Benchmark for C10H8Br2N2Zn (C2/c)

Volume: calculated: r2SCAN+rVV10 12.5 Å³/atom | measured: 13.24 Å³/atom (232 K, diffraction); 13.32 Å³/atom (273 K, diffraction); 13.28 Å³/atom (252 K, diffraction)